With GFN1-xTB (tight binding), we obtain for monoclinic ordered Sn₀.₃₇₅Ge₀.₆₂₅ [Cm] (+3% isotropic strain within the (001) plane) a lowest optical phonon at the zone centre (negative if imaginary) of 39.09 cm⁻¹. Calculations on orthorhombic CoCuPd₈ [Cmmm] (at p = 3 GPa) with DFT-PBEsol yield a net moment of 0.39 μB per atom. With mBEEF, we obtain for tetragonal ScZrCoZn [P4mm] (remark: doubtful: it includes the strain energy of another functional's geometry) an energy of formation of -0.42 eV per atom. With hybrid DFT (HSE06), we obtain for SrCa3Ag6In2 [R3m] a volume of 24.2 Å³ per atom. With PET-OMat-S (machine-learned potential), we obtain for monoclinic Ta₂VFe₂Co [C2/m] a bulk modulus of 193 GPa. Calculations on RbAgSe [P4/nmm] with LDA (VWN) (remark: doubtful: the gap is so narrow that the bands may be inverted) yield a hole mass (harmonic mean over directions) of 0.733 m_e. With DFT-PBEsol, we obtain for orthorhombic Ba₃Hf₂ZrO₉ [Cmmm] a volume of 14.5 Å³ per atom. With hybrid DFT (HSE06), we obtain for LiTaO3 [Cmmm] a volume of 12.8 Å³ per atom. In the lab, LiTaO3 (R3c) shows a volume of 10.56 Å³/atom (diffraction). With r2SCAN+SOC, we obtain for monoclinic BaPd₂Sn₂ [C2/m] a calculated band gap of 0.00 eV. Calculations on hcp iridium [P6₃/mmc] (+2.4% isotropic strain within the (112̄0) plane) with hybrid DFT (HSE06) yield a volume of 14.5 Å³ per atom. In the lab, unstrained Ir (Fm-3m) shows a volume of 14.15 Å³/atom (diffraction). Calculations on rhombohedral Pb₂CdSnTe₄ [R3m] with optB88-vdW yield a mean electron mass of 0.17 electron masses. With HISS+SOC, we obtain for rhombohedral In₇P₂Sb₅ [R3m] a calculated band gap of 0.00 eV. Calculations on monoclinic SrGa₄O₇ [C2/c] (uniaxially strained by +0.75% along [010]) with DFT-PBEsol yield a volume of 14.2 Å³ per atom. As measured, unstrained SrGa4O7 (C2/c) has a volume of 14.11 Å³/atom (diffraction). Calculations on rhombohedral CaSc₂ZrO₆ [R3̄] with SevenNet-0 (machine-learned potential) yield a shear modulus (Hill average) of 51.52 GPa, a Young's modulus (Hill average) of 130.1 GPa, an elastic constant C11 of 246.4 GPa, an elastic constant C12 of 91.47 GPa, an elastic constant C13 of 35.43 GPa and an elastic constant C33 of 103.4 GPa. Calculations on rhombohedral Ga₇N₃As₄ [R3] with TASK yield a calculated band gap of 1.30 eV. Calculations on tetragonal MoCuAl₄ [I4/mmm] with DFT (LDA) yield a volume of 17.0 Å³ per atom.